We ran LDA on Sb2Se2Te [R3m] and found that its volume is 28.0 Å³/atom. In experiments on it, the volume is 28.79 Å³/atom (diffraction).
We ran PBEsol on a neutral Se vacancy (site 3 of 5) in CdZn4Se5 [Cm] (30-atom cell, from the pure elements) and found that its formation energy is 3.57 eV.
When the (10$\bar{1}$1) face of Sc$_{2}$O$_{3}$ (scandium sesquioxide) [R$\bar{3}$c] (thickness t = 8.8 Å) is calculated with MACE-MPA-0 (machine-learned potential), the surface energy is 1.66 J/m2.
We ran r2SCAN on AgAl(10$\bar{1}$0) [P$\bar{3}$m1] (thickness t = 10.3 Å) and found that its work function is 4.39 eV.